Calculated properties

When ZrS2 [R-3m] is calculated with rVV10 (remark: without LO-TO splitting), the top zone-centre optical mode is 333 1/cm. Measurements on ZrS2 (1T trigonal (phase I), P-3m1) find a highest zone-centre phonon of 332.7 cm⁻¹ (powder, Raman scattering).
We ran r2SCAN on monoclinic Co3NiRh2 [#12] (-1% uniaxial deformation along [001]) (remark: without LO-TO splitting) and found that its top zone-centre optical mode is 280 1/cm.